First-principles data

- CdHgS2 [R-3m]: HSEsol calculated direct gap Eg,dir 1.745 eV
- AuGaZr [F-43m]: HSE calculated direct gap Eg,dir 1.019 eV
- GeP [R-3m], isolated sheet, number of layers: 2: DFT-LDA calculated direct gap Eg,dir 1.377 eV; vs measured: bulk GeP (C2/m): band gap 0.9 eV
- Br3ClCs2Hg [Immm], (100) facet, 13.6 Å thick film: HISS+SOC calculated direct gap Eg,dir 3.118 eV
- LiZnPO4 [I-4], (100) surface, 7.1 Å film: optB88-vdW calculated direct gap Eg,dir 4.103 eV
- FrZnAs [P-6m2], (11-20) surface, 4.2 Å film: HSE calculated direct gap Eg,dir 1.621 eV
- scheelite LaNbO4: HSE12s calculated direct gap Eg,dir 6.215 eV; vs measured: LaNbO4 (C2/c): optical gap 4.35 eV (from a fit that allows for excitons, at an unstated temperature, by diffuse reflectance, on a powder)
- PRbS3 [Immm], (110) facet, 16.1 Å thick film: HSE calculated direct gap Eg,dir 3.046 eV
- Cd2SnO4 [Pbam], (010) surface, 9.9 Å film: HISS calculated direct gap Eg,dir 2.983 eV
- Br4CsCu2Li [I222], (100) facet, 9.8 Å thick film: r²SCAN calculated direct gap Eg,dir 2.842 eV
- In2S3 [Imm2], (110) facet, 11.2 Å thick film: MGGAC calculated direct gap Eg,dir 2.668 eV; vs measured: bulk In2S3 (β, I41/amd): smallest direct gap 2.0 eV (300 K, optical)
- C2CsK [Pnma], (010) facet, 8.8 Å thick film: GGA-PBEsol calculated direct gap Eg,dir 2.509 eV